Calculated properties

formula; symmetry; case; observed; theory; remark; calculated largest eigenvalue gap in the neighborhood of the Fermi level [eV]; calculated energy gap between occupied and unoccupied states [eV]
β-CdC2O4; -; Ge incorporated on the C sublattice (Ge_C), substitution level 1/8; -; HISS; -; 5.324; 5.324
Cd2SeTe; Pmc21, no. 26; -; -; MS-PBEl; -; 0.816; 0.816
scheelite YNbO4; -; Te incorporated on the Nb sublattice (Te_Nb), 25% Te substitution; undoped YNbO4 (C2/c): optical gap 4.4 eV (luminescence excitation spectrum); GW (G0W0 from r²SCAN); doubtful: a reported test of magnetic order or of stability may not show what is said of it; 2.105; 1.782
rock-salt GaN; Fm-3m; Cr substituting for Ga, 1 in 27; undoped GaN (hexagonal): band gap 3.4 eV (298 K, direct, approximate); AM05; -; 0.353; 0.353
BN; F-43m, no. 216; -; band gap 6.0 eV (cubic (zincblende), indirect); r²SCANh; -; 5.752; 5.752
Ca3Cu2Zn2P4; P-3m1, no. 164; neutral interstitial H (H_i), supercell size: 44 atoms; -; r²SCAN+D4; -; 0.279; 0.000
chalcopyrite CuInS2; -; As incorporated on the S sublattice (As_S), substitution level 1/16; undoped CuInS2 (chalcopyrite, I-42d): band gap 1.53 eV (300 K); r²SCAN+rVV10; -; 0.292; 0.000
wolframite-type GaTaO4; P2/c; C substituting for O (next to 2 Ga and 1 Ta), 12.5% C; undoped GaTaO4 (P2/c): band gap 4.61 eV (powder, diffuse reflectance); GGA-PBEsol; -; 1.648; 1.648